Y3NpSb4 (space group Pm-3m)
functional: HISS
density of electronic states g(E) within roughly 0.4 eV on either side of the Fermi level: 0.397 states/eV per atom
spin polarisation in the vicinity of the Fermi level: 63.10 %
largest on-site spin moment: 3.362 μB

A15 V3Pt (space group Pm-3n), W substituting for Pt, 1 in 8
functional: DFT (r2SCAN)
density of electronic states g(E) within roughly 0.4 eV on either side of the Fermi level: 1.026 states/eV per atom

Nb2MoAlC2 (space group P3m1)
functional: DFT (r2SCAN)
density of electronic states g(E) within roughly 0.4 eV on either side of the Fermi level: 0.459 states/eV per atom

Y3Sc2 (space group R-3m), neutral Y vacancy (next to 3 Sc and 9 Y), 35-atom cell
functional: DFT (PBEsol)
density of electronic states g(E) within roughly 0.4 eV on either side of the Fermi level: 1.623 states/eV per atom

NbAu2 (space group P6/mmm), zinc substituting for niobium, sublattice concentration 1/9
functional: DFT (PBEsol)
density of electronic states g(E) within roughly 0.4 eV on either side of the Fermi level: 0.411 states/eV per atom

Mn2FeCoN4 (space group I-4), cadmium substituting for cobalt, sublattice concentration 1/4
functional: DFT (PBEsol)
density of electronic states g(E) within roughly 0.4 eV on either side of the Fermi level: 0.736 states/eV per atom

Fe3CoPtNi3 (space group Fmmm), neutral iron on the nickel site (site 3 of 3), supercell of 32 atoms
functional: hybrid DFT (HSE06)
density of electronic states g(E) within roughly 0.4 eV on either side of the Fermi level: 0.280 states/eV per atom
spin polarisation in the vicinity of the Fermi level: -36.01 %
total spin moment per cell: 57.7 μB
largest on-site spin moment: 3.352 μB

SrPtIn (space group P213)
functional: DFT (LDA)
density of electronic states g(E) within roughly 0.4 eV on either side of the Fermi level: 0.494 states/eV per atom

RhNiSi3Ge (space group Pm)
functional: DFT (PBEsol)
density of electronic states g(E) within roughly 0.4 eV on either side of the Fermi level: 0.257 states/eV per atom
enthalpy of mixing ΔH_mix from the R-3m end members RhNiSi4 and RhNiGe4: 17.15 meV atom⁻¹

V4AuC3 (space group P6_3/mmc), nickel substituting for gold, 25% Ni doping
functional: DFT (r2SCAN)
density of electronic states g(E) within roughly 0.4 eV on either side of the Fermi level: 0.578 states/eV per atom

Ti13Nb3 (space group Amm2), molybdenum substituting for titanium (site 1 of 7), sublattice concentration 1/26
functional: vdW-DF2
density of electronic states g(E) within roughly 0.4 eV on either side of the Fermi level: 1.522 states/eV per atom

Chevrel phase Mo6CdS8, selenium substituting for sulfur (next to 1 Cd and 3 Mo), sublattice concentration 1/16
functional: hybrid DFT (HSE06)
density of electronic states g(E) within roughly 0.4 eV on either side of the Fermi level: 0.405 states/eV per atom

Ti2InN MAX phase, niobium substituting for indium, sublattice concentration 1/8
functional: rev-vdW-DF2
density of electronic states g(E) within roughly 0.4 eV on either side of the Fermi level: 0.591 states/eV per atom

NbPd3Zn2 (space group P4/mmm), tantalum substituting for niobium, sublattice concentration 1/4
functional: DFT (LDA)
density of electronic states g(E) within roughly 0.4 eV on either side of the Fermi level: 0.417 states/eV per atom

L12 TiIr3 (space group Pm-3m), yttrium substituting for titanium, sublattice concentration 1/8
functional: MS-B86bl
density of electronic states g(E) within roughly 0.4 eV on either side of the Fermi level: 0.753 states/eV per atom

Ta5CN4 (space group P-6m2), tungsten substituting for tantalum (site 3 of 3), 20% W doping
functional: N12
density of electronic states g(E) within roughly 0.4 eV on either side of the Fermi level: 0.234 states/eV per atom

ScHfZr2 (space group Pnma), tantalum substituting for zirconium (site 2 of 2), sublattice concentration 1/16
functional: r2SCAN+rVV10+SOC
density of electronic states g(E) within roughly 0.4 eV on either side of the Fermi level: 0.913 states/eV per atom

V3Co2Ga2 (space group R-3m), molybdenum substituting for vanadium (next to 4 Co, 6 Ga and 4 V), sublattice concentration 1/12
functional: DFT (PBEsol)
density of electronic states g(E) within roughly 0.4 eV on either side of the Fermi level: 0.996 states/eV per atom
spin polarisation in the vicinity of the Fermi level: 12.61 %
total spin moment per cell: 7.313 μB
largest on-site spin moment: 0.696 μB

Mg2LaSi2 (space group I4/mmm)
functional: mBEEF
density of electronic states g(E) within roughly 0.4 eV on either side of the Fermi level: 0.411 states/eV per atom

ZrNi6Si4 (space group P-6m2)
functional: DFT (r2SCAN)
remark: doubtful: the average over energy may be far from the value at the Fermi level itself, and can even change the other way
density of electronic states g(E) within roughly 0.4 eV on either side of the Fermi level: 0.479 states/eV per atom

MoAs2 (space group C2/m), calcium substituting for molybdenum, sublattice concentration 1/12
functional: HISS
density of electronic states g(E) within roughly 0.4 eV on either side of the Fermi level: 0.180 states/eV per atom

MgYIr4 (space group F-43m)
functional: DFT (PBEsol)
density of electronic states g(E) within roughly 0.4 eV on either side of the Fermi level: 0.802 states/eV per atom

NbRu5NiAl5 (space group I-4m2), neutral missing aluminum atom (site 1 of 3), supercell of 24 atoms
functional: vdW-DF-cx
density of electronic states g(E) within roughly 0.4 eV on either side of the Fermi level: 0.670 states/eV per atom

InGaNAs (space group Pmm2), neutral In vacancy, 32-atom cell
functional: r2SCAN+SOC
density of electronic states g(E) within roughly 0.4 eV on either side of the Fermi level: 0.102 states/eV per atom

Mg3PtAl3Ge2 (space group P-62m), lead substituting for germanium, sublattice concentration 1/6
functional: DFT (LDA)
density of electronic states g(E) within roughly 0.4 eV on either side of the Fermi level: 0.225 states/eV per atom

MnGa4 (space group R-3m)
functional: DFT (r2SCAN)
density of electronic states g(E) within roughly 0.4 eV on either side of the Fermi level: 0.240 states/eV per atom
largest on-site spin moment: 1.765 μB
experiment: MnGa4 (Im-3m): ordered moment = 0.8 μB (for Mn, at 1.5 K, by neutron powder diffraction, on a polycrystal)

Sc2S (space group P4/nmm), neutral oxygen at an interstitial site, supercell of 24 atoms
functional: TASK
density of electronic states g(E) within roughly 0.4 eV on either side of the Fermi level: 0.644 states/eV per atom

TiVO4 (space group C2221)
functional: r2SCAN+D3(BJ)
density of electronic states g(E) within roughly 0.4 eV on either side of the Fermi level: 0.207 states/eV per atom
spin polarisation in the vicinity of the Fermi level: 99.47 %
largest on-site spin moment: 0.878 μB

Ba2Pt3AuGa4 (space group P-4m2)
functional: hybrid DFT (HSE06)
density of electronic states g(E) within roughly 0.4 eV on either side of the Fermi level: 0.465 states/eV per atom

Hf4ZnInN2 (space group P-6m2), nickel substituting for zinc, sublattice concentration 1/4
functional: DFT (PBEsol)
density of electronic states g(E) within roughly 0.4 eV on either side of the Fermi level: 0.377 states/eV per atom

RuFeIr6 (space group P4/mmm), cobalt substituting for iron, sublattice concentration 1/4
functional: DFT (PBEsol)
remark: doubtful
density of electronic states g(E) within roughly 0.4 eV on either side of the Fermi level: 0.984 states/eV per atom
spin polarisation in the vicinity of the Fermi level: 0.09 %
total spin moment per cell: 3.781 μB
largest on-site spin moment: 2.373 μB

TaRuSi (space group P21/m)
functional: hybrid DFT (HSE06)
density of electronic states g(E) within roughly 0.4 eV on either side of the Fermi level: 0.450 states/eV per atom